- Cr3C2 [Cmcm], +3% biaxial strain in the (001) plane, other dimensions held: r2SCAN meta-GGA DOS within ~0.2 eV of E_F 0.754 states/eV per atom, strain energy per atom 34.31 meV/atom, mean in-plane stress σ_∥ (positive = tensile) 19.39 GPa
- C1 Mo2 N3 Nb2 [P3m1], +1.2% uniaxial deformation along [0001]: r2SCAN meta-GGA DOS within ~0.2 eV of E_F 0.345 states/eV per atom, strain energy per atom 2.517 meV/atom, uniaxial tensile stress (negative in compression) 6.805 GPa
- A15 Cr3Pt, under 2.5 GPa pressure: r2SCAN meta-GGA atomic volume 12.3 Å³/atom; vs lab value: Cr3Pt (Pm-3n) at ambient pressure: volume = 13.03 Å³/atom (diffraction)
- orthorhombic magnesium silicon nitride, -0.8% uniaxial deformation along [001]: HSE06 hybrid DFT calculated lowest direct band-gap energy E_dir 6.096 eV, m_h* (harmonic average over directions) 1.307 m₀, strain energy per atom 0.661 meV/atom, uniaxial tensile stress (negative in compression) -2.367 GPa; vs lab value: MgSiN2 (Pna21): smallest direct gap = 6.35 eV (film, optical transmittance)
- Co1 Mo1 Ru1 [P63/mmc]: r²SCAN-L atomic volume 13.2 Å³/atom
- wurtzite indium(III) arsenide, ε_biax = +1.6% in the (10-10) plane: GFN1-xTB (tight binding) strain energy per atom 3.317 meV/atom, mean in-plane stress σ_∥ (positive = tensile) 1.200 GPa
- O7 Sc2 Sn2 [C2/m]: DFT-LDA formation energy from the elements -2.67 eV atom⁻¹
- ZrPdSb [Pnma]: r2SCAN meta-GGA atomic volume 19.7 Å³/atom; vs lab value: volume = 19.17 Å³/atom (diffraction)
- Cd1 Pb3 Se4 [P4/mmm], P4mm ordering: r2SCAN meta-GGA (remark: doubtful: the gap is so narrow that the bands may be crossed or inverted) calculated band-gap energy 0.11 eV
- rock-salt magnesia: DFT (PBEsol) ν_VRH 0.186, v_L (polycrystal) 9.536 km/s, polycrystalline transverse sound velocity 5.921 km/s, Debye temperature Θ_D from the average sound velocity 922.2 K; vs lab value: Poisson's ratio = 0.183 (rock salt, 293 K, Hill average of single-crystal constants, resonance), longitudinal speed of sound = 9.7 km/s (periclase, 298 K, VRH aggregate from single-crystal moduli), transverse speed of sound = 6.046 km/s (rock salt, 298 K, Hill average of single-crystal elastic constants, ultrasonic pulse), Debye temperature = 946 K (calorimetric, low-temperature limit)
- Zr6WSb2 [P-62m]: PET-OMat-S (machine-learned potential) minimum optical phonon frequency ω_min at the Γ point (imaginary modes negative) 66.19 1/cm
- GaB4Sb3P2 [R3m]: vdW-DF2 DOS within ~0.2 eV of E_F 0.211 states/eV per atom
- Fe3 Sn4 [C2/m]: DFT (PBEsol) atomic volume 17.9 Å³/atom
- Cu9 Pd2 Pt1 [P4/mmm]: MACE-MPA-0 (machine-learned potential) atomic volume 12.9 Å³/atom
- Se3 Te3 Ti1 Zr2 [P3m1]: HSE06+D3(BJ) (remark: doubtful: it includes the strain energy of another functional's geometry) formation energy from the elements -1.20 eV atom⁻¹
- W3Ge4 [I4/mmm]: DFT (PBEsol) single-crystal elastic constant C44 184.6 GPa, ν_VRH 0.207, v_L (polycrystal) 5.546 km/s, polycrystalline transverse sound velocity 3.370 km/s, Debye temperature Θ_D from the average sound velocity 449.9 K
- C3 Nb2 W2 [C2/m]: DFT (PBEsol) formation energy from the elements -0.30 eV atom⁻¹
- Fe6 Nb1 V1 [P-6m2]: r2SCAN meta-GGA (remark: doubtful: it relaxed to a cell whose proportions differ from the given one's by over 8%) formation energy from the elements 0.14 eV atom⁻¹
- In4 Mn1 Rh2 [P4/mmm]: r2SCAN meta-GGA single-crystal elastic constant C33 141.1 GPa, single-crystal elastic constant C44 67.39 GPa, largest local spin magnetic moment μ_spin 3.951 μ_B, ν_VRH 0.330, v_L (polycrystal) 4.380 km/s, polycrystalline transverse sound velocity 2.207 km/s
- Ge2 Mn2 Np1 [I4/mmm]: DFT (PBEsol) (remark: not the ground state) formation energy from the elements -0.09 eV atom⁻¹
- Ir2 Si2 Zr1 [I4/mmm]: DFT (PBEsol) (remark: without LO-TO splitting) highest phonon wavenumber at q = 0 (without LO–TO splitting) 575 1/cm
- SnCdSe2 [P3m1]: HSE06 hybrid DFT calculated band-gap energy 0.67 eV
- Ag2 Se3 [Fdd2]: r2SCAN meta-GGA (remark: without LO-TO splitting) highest phonon wavenumber at q = 0 (without LO–TO splitting) 237 1/cm
- SrPd2SnP [I4mm], +1.2% biaxial strain in the (001) plane: r2SCAN meta-GGA cell parameter a 4.508 angstrom, cell parameter along the c axis 10.26 angstrom, ρ 7.170 g/cc, mean NN distance 2.673 angstrom, shortest Sn–neighbor distance in the first coordination shell 2.650 angstrom, maximum distance from Sn to its first-shell neighbors 2.685 angstrom
- C6 Mo2 Si3 V1 [P3m1], +3% strain along the [1-100] axis, no transverse cell relaxation: r2SCAN meta-GGA calculated band-gap energy 0.00 eV
- Fe1 Nb2 S6 [Cm]: r²SCAN+rVV10 calculated lowest direct band-gap energy E_dir 1.271 eV
- Ba2 Ga1 O1 Sr1 [P4/mmm]: r2SCAN meta-GGA ρ 4.905 g/cc, mean NN distance 2.850 angstrom, cell parameter a 5.487 angstrom, cell parameter along the c axis 5.037 angstrom, mean Ga-site bond distance (CN = 12) 3.776 angstrom
- Na1 Se4 U1 [R-3m]: DFT-LDA minimum optical phonon frequency ω_min at the Γ point (imaginary modes negative) 47.63 1/cm
- Ni1 Si1 V1 [Pnma], +1.2% uniaxial deformation along [001]: MACE-MPA-0 (machine-learned potential) atomic volume 12.2 Å³/atom
- Bi3 K1 Mg4 [R-3m]: r2SCAN meta-GGA calculated lowest direct band-gap energy E_dir 0.397 eV
- Cd1 Cl6 In1 K1 [P312]: PET-MAD-S 1.6+D3(BJ) (machine-learned potential) atomic volume 28.5 Å³/atom
- C6H5NO2 [P-1], under 0.5 GPa pressure: HSE06+D3 atomic volume 9.2 Å³/atom; vs lab value: C6H5NO2 (P-1) at ambient pressure: volume = 9.83 Å³/atom (293 K, diffraction)